Calculated properties

NbSiP (space group P4/nmm) was studied in PBEsol, quasi-harmonic to first order, where its direction-averaged linear CTE at room temperature from PBEsol equals 6.5 ×10⁻⁶ K⁻¹, its average α_L (PBEsol, 300–1000 K) equals 7.4 ×10⁻⁶ K⁻¹ and its thermodynamic Gruneisen parameter γ_th from PBEsol at room temperature equals 1.46.

AlTi₂C MAX phase (space group P6₃/mmc) was studied in PBEsol, quasi-harmonic to first order, where its direction-averaged linear CTE at room temperature from PBEsol equals 6.8 ×10⁻⁶ K⁻¹, its average α_L (PBEsol, 300–1000 K) equals 7.9 ×10⁻⁶ K⁻¹, its thermodynamic Gruneisen parameter γ_th from PBEsol at room temperature equals 1.21 and its thermal pressure coefficient αK_T at room temperature (PBEsol) equals 2.90 MPa/K. In experiments on it, the linear thermal expansion coefficient is 8.8 10⁻⁶/K (211 MAX phase, polycrystal, dilatometry).

Within PBEsol, quasi-harmonic to first order, Al₃Hf₄ (space group P6/mmm) is found to have a direction-averaged linear CTE at room temperature from PBEsol of 8.1 ×10⁻⁶ K⁻¹, an average α_L (PBEsol, 300–1000 K) of 8.6 ×10⁻⁶ K⁻¹, a thermodynamic Gruneisen parameter γ_th from PBEsol at room temperature of 1.42 and a thermal pressure coefficient αK_T at room temperature (PBEsol) of 2.94 MPa/K.

Sn₇Ga (space group P4̄3m) was studied in PBEsol, quasi-harmonic to first order, where its direction-averaged linear CTE at room temperature from PBEsol equals 5.7 ×10⁻⁶ K⁻¹, its average α_L (PBEsol, 300–1000 K) equals 6.2 ×10⁻⁶ K⁻¹, its thermodynamic Gruneisen parameter γ_th from PBEsol at room temperature equals 0.59 and its thermal pressure coefficient αK_T at room temperature (PBEsol) equals 0.72 MPa/K.

Within PBEsol, quasi-harmonic to first order, L12 ScAl3 (space group Pm-3m) is found to have a direction-averaged linear CTE at room temperature from PBEsol of 13.0 ×10⁻⁶ K⁻¹, an average α_L (PBEsol, 300–1000 K) of 14.2 ×10⁻⁶ K⁻¹ and a thermodynamic Gruneisen parameter γ_th from PBEsol at room temperature of 1.58. Measurements on it find a linear thermal expansion coefficient of 16 10⁻⁶/K (polycrystal, 298 to 1173 K, push-rod dilatometry).

Within PBEsol, quasi-harmonic to first order, BiCdSrH (space group P3̄m1) is found to have a direction-averaged linear CTE at room temperature from PBEsol of 21.0 ×10⁻⁶ K⁻¹, a thermodynamic Gruneisen parameter γ_th from PBEsol at room temperature of 1.54 and a thermal pressure coefficient αK_T at room temperature (PBEsol) of 2.18 MPa/K.

RbB₆ (space group Pm3̄m) was studied in PBEsol, quasi-harmonic to first order, where its direction-averaged linear CTE at room temperature from PBEsol equals 5.2 ×10⁻⁶ K⁻¹, its average α_L (PBEsol, 300–1000 K) equals 7.6 ×10⁻⁶ K⁻¹ and its thermodynamic Gruneisen parameter γ_th from PBEsol at room temperature equals 0.90.

L10 IrTa was studied in PBEsol, quasi-harmonic to first order, where its direction-averaged linear CTE at room temperature from PBEsol equals 7.0 ×10⁻⁶ K⁻¹, its average α_L (PBEsol, 300–1000 K) equals 7.2 ×10⁻⁶ K⁻¹ and its thermodynamic Gruneisen parameter γ_th from PBEsol at room temperature equals 2.37.

Within PBEsol, quasi-harmonic to first order, zinc-blende GaAs (space group F-43m) is found to have a direction-averaged linear CTE at room temperature from PBEsol of 6.3 ×10⁻⁶ K⁻¹, an average α_L (PBEsol, 300–1000 K) of 6.8 ×10⁻⁶ K⁻¹, a thermodynamic Gruneisen parameter γ_th from PBEsol at room temperature of 0.76 and a thermal pressure coefficient αK_T at room temperature (PBEsol) of 1.29 MPa/K. In the lab, it shows a linear thermal expansion coefficient of 5.73 10⁻⁶/K (300 K) and a Grüneisen parameter of 0.75 (high-temperature value, thermal expansion).

Sm2ThAlC (space group P4/mmm) was studied in PBEsol, quasi-harmonic to first order, where its direction-averaged linear CTE at room temperature from PBEsol equals 5.0 ×10⁻⁶ K⁻¹, its average α_L (PBEsol, 300–1000 K) equals 5.3 ×10⁻⁶ K⁻¹, its thermodynamic Gruneisen parameter γ_th from PBEsol at room temperature equals 0.75 and its thermal pressure coefficient αK_T at room temperature (PBEsol) equals 1.19 MPa/K.

Ti2TaN3 (space group Immm) was studied in PBEsol, quasi-harmonic to first order, where its direction-averaged linear CTE at room temperature from PBEsol equals 7.6 ×10⁻⁶ K⁻¹, its average α_L (PBEsol, 300–1000 K) equals 9.1 ×10⁻⁶ K⁻¹, its thermodynamic Gruneisen parameter γ_th from PBEsol at room temperature equals 2.13 and its thermal pressure coefficient αK_T at room temperature (PBEsol) equals 7.02 MPa/K.

Al₉Si (space group P4/m) was studied in PBEsol, quasi-harmonic to first order, where its direction-averaged linear CTE at room temperature from PBEsol equals 22.9 ×10⁻⁶ K⁻¹, its thermodynamic Gruneisen parameter γ_th from PBEsol at room temperature equals 2.28 and its thermal pressure coefficient αK_T at room temperature (PBEsol) equals 5.47 MPa/K.

Within PBEsol, quasi-harmonic to first order, MoP₂ (space group Cmc2₁) is found to have a direction-averaged linear CTE at room temperature from PBEsol of 5.3 ×10⁻⁶ K⁻¹, an average α_L (PBEsol, 300–1000 K) of 6.1 ×10⁻⁶ K⁻¹, a thermodynamic Gruneisen parameter γ_th from PBEsol at room temperature of 1.23 and a thermal pressure coefficient αK_T at room temperature (PBEsol) of 2.96 MPa/K.

Tl₃Hg₄Pd₂Pr (space group I4̄m2) was studied in PBEsol, quasi-harmonic to first order, where its direction-averaged linear CTE at room temperature from PBEsol equals 18.7 ×10⁻⁶ K⁻¹, its thermodynamic Gruneisen parameter γ_th from PBEsol at room temperature equals 2.19 and its thermal pressure coefficient αK_T at room temperature (PBEsol) equals 3.83 MPa/K.

SrB₂C₆ (space group P6/mmm) was studied in PBEsol, quasi-harmonic to first order, where its direction-averaged linear CTE at room temperature from PBEsol equals 4.2 ×10⁻⁶ K⁻¹, its average α_L (PBEsol, 300–1000 K) equals 5.6 ×10⁻⁶ K⁻¹, its thermodynamic Gruneisen parameter γ_th from PBEsol at room temperature equals 0.81 and its thermal pressure coefficient αK_T at room temperature (PBEsol) equals 1.23 MPa/K.

Within PBEsol, quasi-harmonic to first order, Mo₅Zn₂Mg₂N₉ (space group P6̄m2) is found to have a direction-averaged linear CTE at room temperature from PBEsol of 6.5 ×10⁻⁶ K⁻¹, an average α_L (PBEsol, 300–1000 K) of 8.0 ×10⁻⁶ K⁻¹, a thermodynamic Gruneisen parameter γ_th from PBEsol at room temperature of 1.68 and a thermal pressure coefficient αK_T at room temperature (PBEsol) of 5.17 MPa/K.

Within PBEsol, quasi-harmonic to first order, Cd₂Au₄Ba (space group I4/mmm) is found to have a direction-averaged linear CTE at room temperature from PBEsol of 21.3 ×10⁻⁶ K⁻¹, a thermodynamic Gruneisen parameter γ_th from PBEsol at room temperature of 2.82 and a thermal pressure coefficient αK_T at room temperature (PBEsol) of 5.46 MPa/K.

Within PBEsol, quasi-harmonic to first order, Ru₂YbSi₂ (space group I4/mmm) is found to have a direction-averaged linear CTE at room temperature from PBEsol of 7.0 ×10⁻⁶ K⁻¹, an average α_L (PBEsol, 300–1000 K) of 7.6 ×10⁻⁶ K⁻¹, a thermodynamic Gruneisen parameter γ_th from PBEsol at room temperature of 1.30 and a thermal pressure coefficient αK_T at room temperature (PBEsol) of 3.03 MPa/K.

NiSi2P3 (space group Cmc21) was studied in PBEsol, quasi-harmonic to first order, where its direction-averaged linear CTE at room temperature from PBEsol equals 3.3 ×10⁻⁶ K⁻¹, its average α_L (PBEsol, 300–1000 K) equals 4.6 ×10⁻⁶ K⁻¹, its thermodynamic Gruneisen parameter γ_th from PBEsol at room temperature equals 0.55 and its thermal pressure coefficient αK_T at room temperature (PBEsol) equals 1.11 MPa/K.

CdSm₂Ge₂ (space group P4/mbm) was studied in PBEsol, quasi-harmonic to first order, where its direction-averaged linear CTE at room temperature from PBEsol equals 13.3 ×10⁻⁶ K⁻¹, its average α_L (PBEsol, 300–1000 K) equals 13.6 ×10⁻⁶ K⁻¹, its thermodynamic Gruneisen parameter γ_th from PBEsol at room temperature equals 1.75 and its thermal pressure coefficient αK_T at room temperature (PBEsol) equals 3.13 MPa/K.

Within PBEsol, quasi-harmonic to first order, MoLiN₂ (space group R3m) is found to have a direction-averaged linear CTE at room temperature from PBEsol of 13.7 ×10⁻⁶ K⁻¹, an average α_L (PBEsol, 300–1000 K) of 16.0 ×10⁻⁶ K⁻¹, a thermodynamic Gruneisen parameter γ_th from PBEsol at room temperature of 1.76 and a thermal pressure coefficient αK_T at room temperature (PBEsol) of 5.91 MPa/K.

BeNiLu₂B₈ (space group Amm2) was studied in PBEsol, quasi-harmonic to first order, where its direction-averaged linear CTE at room temperature from PBEsol equals 7.6 ×10⁻⁶ K⁻¹, its average α_L (PBEsol, 300–1000 K) equals 9.7 ×10⁻⁶ K⁻¹, its thermodynamic Gruneisen parameter γ_th from PBEsol at room temperature equals 1.47 and its thermal pressure coefficient αK_T at room temperature (PBEsol) equals 4.47 MPa/K.

Within PBEsol, quasi-harmonic to first order, Be₂NbB₂ (space group I4/mmm) is found to have a direction-averaged linear CTE at room temperature from PBEsol of 7.0 ×10⁻⁶ K⁻¹, an average α_L (PBEsol, 300–1000 K) of 9.4 ×10⁻⁶ K⁻¹ and a thermodynamic Gruneisen parameter γ_th from PBEsol at room temperature of 1.42.

Within PBEsol, quasi-harmonic to first order, CaBe2Ge2-type Ir₂PrSi₂ is found to have a direction-averaged linear CTE at room temperature from PBEsol of 6.9 ×10⁻⁶ K⁻¹, an average α_L (PBEsol, 300–1000 K) of 7.5 ×10⁻⁶ K⁻¹ and a thermodynamic Gruneisen parameter γ_th from PBEsol at room temperature of 1.70.

La₂Sr₂Sb₃ (space group I2₁3) was studied in PBEsol, quasi-harmonic to first order, where its direction-averaged linear CTE at room temperature from PBEsol equals 13.4 ×10⁻⁶ K⁻¹, its average α_L (PBEsol, 300–1000 K) equals 13.8 ×10⁻⁶ K⁻¹, its thermodynamic Gruneisen parameter γ_th from PBEsol at room temperature equals 1.48 and its thermal pressure coefficient αK_T at room temperature (PBEsol) equals 1.87 MPa/K.